DFT results

r²SCAN+D3(BJ) gives Rb2SrCd2S4 in C2/m (-1% biaxial strain in the (001) plane) a volume of 27.8 A^3/atom.

PET-OMAD-S (machine-learned potential) gives delafossite AgAlO2 in R-3m, No. 166 a volume of 11.0 A^3/atom. Experiment gives AgAlO2 (P63/mmc) a volume of 11.09 Å³/atom (diffraction).

DFT-PBEsol gives Hf3TaC4 in I4/mmm (remark: without LO-TO splitting) a highest-frequency Γ mode without LO–TO splitting of 659 1/cm.

DFT (LDA) predicts that Ta3Sn2PbSe6 in P-62m has a theoretical bandgap of 0.00 eV.

DFT-r2SCAN predicts that Zr3AgZn2 in P4/mmm, No. 123 (biaxially strained by -1.6% in the (001) plane) has a DOS within ~0.2 eV of EF of 0.594 states/eV per atom, a strain energy of 2.150 meV per atom and a direction-averaged in-plane stress σip (positive for tension) of -0.913 GPa.

r²SCAN+D3(BJ) predicts that ZrTiHfS6 in Cm, No. 8 has a volume of 21.4 A^3/atom.

DFT-PBEsol gives Sc2CoRu2Ir in C2/m, No. 12 a theoretical bandgap of 0.00 eV.

DFT-PBEsol predicts that AlBP2 in Pmn21, No. 31 has a theoretical smallest valence-to-conduction band gap at the same k-point of 0.510 eV.

HISS predicts that La2Zn2Al4SiGe in Amm2, No. 38 has a DOS within ~0.2 eV of EF of 0.423 states/eV per atom.

OFR2 gives Mn2AlGe in I4mm, No. 107 a DOS within ~0.2 eV of EF of 0.628 states/eV per atom and a ⟨vF⟩ of 1.993 10⁵ m/s.

DFT-r2SCAN predicts that Sr2PdAl2Ga in P-6m2 has a formation energy per atom of -0.52 eV per atom.

r²SCAN+D3(BJ) predicts that HfSnSe2Te2 in Pm, No. 6 has a volume of 29.5 A^3/atom.